Compound & Symmetry & System & measured & Method & Remark & Result \\
\hline
orthorhombic Al$_{3}$B$_{5}$N$_{8}$ & Pmm2, No. 25 & - & - & vdW-DF-cx & - & CBM effective mass 0.89 m_0 \\
trigonal AuScSe$_{2}$ & P3m1, No. 156 & under biaxial strain of +1.2% in the (11$\bar{2}$0) plane & - & r²SCAN+rVV10 & doubtful: the gap is so narrow that the bands may be crossed or inverted & calculated band gap E$_{g}$ 0.14 eV \\
monoclinic HfTaNb$_{2}$N$_{4}$ & P2/m, No. 10 & 7.5 GPa & - & r²SCAN & - & average volume per atom 10.7 Å3/atom \\
Ta2WMo2 & I4mm & -0.75% biaxial strain in the (001) plane & - & PET-OMat-S (machine-learned potential) & - & strain-induced change in total energy 2.438 meV/atom; mean in-plane stress (negative in compression) -3.156 GPa \\
cubic PbTiO3 & Pm-3m & - & PbTiO3 (P4mm): volume 12.62 Å³/atom (298 K, diffraction) & revTPSS & - & average volume per atom 12.2 Å3/atom \\
monoclinic ordered Sn$_{0.5}$Si$_{0.5}$O$_{2}$ & C2, No. 5 & - & - & GGA-PBE & doubtful & hole effective mass (harmonic mean over directions) 6.438 m_0 \\
rutile titanium dioxide & P4$_{2}$/mnm, No. 136 & under +3.6% shear between [110] and [001] & unstrained TiO2 (rutile, P42/mnm): band gap 3.0 eV & GFN1-xTB (tight binding) & - & calculated band gap E$_{g}$ 1.47 eV \\
monoclinic GeSi$_{2}$N$_{4}$ & P2$_{1}$/m, No. 11 & under uniaxial strain of -0.5% in the [001] direction & - & SevenNet-0 (machine-learned potential) & - & strain-induced change in total energy 0.237 meV/atom; uniaxial stress (tension positive) -1.337 GPa \\
Sc2CoMoO6 & C2/m & - & - & SevenNet-l3i5 (machine-learned potential) & without LO-TO splitting & highest optical phonon frequency at Γ 620 cm-1 \\
rhombohedral MgScGaO$_{4}$ & R3m, No. 160 & - & - & MACE-MPA-0+D3(BJ) (machine-learned potential) & without LO-TO splitting & highest optical phonon frequency at Γ 634 cm-1 \\
YInAl2N4 & P4/mmm & on the lattice of ScInAl2N4 & - & PET-OMat-S+D3(BJ) (machine-learned potential) & - & elastic stiffness c44 141.9 GPa; ν$_{H}$ 0.254; speed of sound (longitudinal, polycrystalline) 8.762 km s⁻¹; transverse wave speed c$_{T}$ in a polycrystalline solid 5.029 km s⁻¹; Debye characteristic temperature from elastic data 763.0 K \\
cubic BaZrO3 & Pm-3m & - & - & LDA & - & compression modulus 175 GPa \\
hcp zinc & - & under uniaxial strain of +2% in the [0001] direction & unstrained Zn (hcp, P63/mmc): highest zone-centre phonon 4.57 THz (80 K, Γ3+ mode) & GGA-PBEsol & without LO-TO splitting & highest optical phonon frequency at Γ 142 cm-1 \\
monoclinic ordered Al$_{0.25}$Ga$_{0.75}$N & Pm, No. 6 & - & Al0.25Ga0.75N (alloy, P63mc): band gap 3.95 eV (film, 106 nm, 300 K, spectroscopic ellipsometry) & GW (G₀W₀@PBE) & - & calculated smallest direct gap 3.352 eV \\
cubic ordered Si$_{0.5}$Sn$_{0.5}$ & Fm$\bar{3}$m, No. 225 & - & - & GGA-PBE & without LO-TO splitting & highest optical phonon frequency at Γ 183 cm-1 \\
NiTa2S4 & - & sheet, on the lattice of LiTa2S4 & - & GGA-PBE & - & workfunction 5.66 eV \\
alpha-LiAlO2 & R-3m & - & LiAlO2 (P41212): volume 10.43 Å³/atom (345 K, diffraction) & PBE+D3 & - & average volume per atom 8.1 Å3/atom \\
orthorhombic ordered Hf$_{0.5}$Zr$_{0.5}$As$_{2}$ & Pmn2$_{1}$, No. 31 & under biaxial strain of +1.5% in the (100) plane & - & LDA & - & largest Zr–ligand distance in the first coordination shell 2.976 angstrom; relative change in the (100) interplanar spacing -1.102 % \\
tetragonal ordered Na$_{0.5}$Li$_{0.5}$Br & P4/mmm, No. 123 & - & - & LDA & - & Debye characteristic temperature from elastic data 258.7 K \\
Hg2Cd3S2Se3 & R3m & - & - & GGA-PBEsol & - & E$_{f}$ -0.41 eV per atom \\
trigonal PbGe$_{5}$C$_{2}$ & P3m1, No. 156 & 1.5 GPa & - & GFN1-xTB (tight binding) & - & average DOS within approximately ±0.4 eV of the Fermi level 0.174 states/eV per atom \\
WMoS4 & - & sheet & - & GGA-PBEsol & - & hole effective mass (harmonic mean over directions) 0.489 m_0 \\
orthorhombic CaVO$_{3}$ & Cmcm, No. 63 & - & - & GGA-PBEsol & - & largest local magnetic moment (spin contribution) 0.989 μ_B \\
paraelectric lithium niobate & R$\bar{3}$c, No. 167 & - & LiNbO3 (R3c): optical gap 3.72 eV (single crystal, undoped) & mBJ & - & calculated band gap E$_{g}$ 3.31 eV \\